HfTi3O8 [Cmmm] (+0.75% biaxial strain in the (010) plane) was studied in PBE, where its harmonic mean of the directional hole effective masses equals 2.460 m_0, its ΔE vs. the undeformed cell equals 2.234 meV atom⁻¹ and its average in-plane stress (σxx + σyy)/2 (tensile > 0) equals 4.202 GPa.

BaPbSn₂O₆ [Pmm2, #25] (at 8 GPa) was studied in TPSS, where its average volume per atom equals 13 Å³ per atom.

MgCd₂SSe₂ [Imm2, #44] (-1.2% biaxial strain in the (001) plane) was studied in PBE, where its ΔE vs. the undeformed cell equals 1.244 meV atom⁻¹ and its average in-plane stress (σxx + σyy)/2 (tensile > 0) equals -0.561 GPa.

Within PBEsol, Ti₄FeS₈ [F4̄3m, #216] is found to have a DOS near EF (about ±0.4 eV) of 0.656 states/eV per atom, a spin polarisation near the Fermi level of -42.86 % and a largest local magnetic moment (spin contribution) of 2.713 Bohr magnetons.

W2MoO9 [P4/mmm] was studied in PBE, where its a equals 3.830 Å, its lattice parameter c equals 11.49 Å, its crystal density equals 5.989 g/cm^3 and its mean nearest-neighbour distance equals 1.914 Å.

SrMn2V2O8 [R-3] was studied in PBE+U, where its largest local magnetic moment (spin contribution) equals 4.570 Bohr magnetons.

CdMnO2 [C2/m] was studied in PBE, where its ΔHf equals -1.1 eV/atom.

Within MACE-MPA-0 (machine-learned potential), BaSrCu₂O₄ [Amm2, #38] is found to have a lowest zone-centre optic mode frequency (negative when imaginary) of 61.68 1/cm.

24R-SiC was studied in non-SCC DFTB (tight binding), where its average volume per atom equals 11 Å³ per atom. Experimentally, it has a volume of 10.37 Å³/atom (24-layer polytype, diffraction).

ZrTa₃Si₄ [Pmm2, #25] was studied in PET-OMAD-S (machine-learned potential), where its lowest zone-centre optic mode frequency (negative when imaginary) equals 22.03 1/cm.

MnPtNi₆ [Fm3̄m, #225] (+1.5% uniaxial strain along [001]) was studied in PBE, where its net magnetization equals 0.9 Bohr magnetons per atom.

BaTe₃ [P4̄2₁m, #113] was studied in PBE, where its Voigt–Reuss–Hill shear modulus equals 15.37 GPa, its isotropic Young's modulus in the Voigt–Reuss–Hill (VRH) scheme equals 38.03 GPa, its elastic stiffness coefficient c11 equals 42.43 GPa, its elastic stiffness coefficient c12 equals 26.76 GPa and its elastic stiffness coefficient c13 equals 12.59 GPa.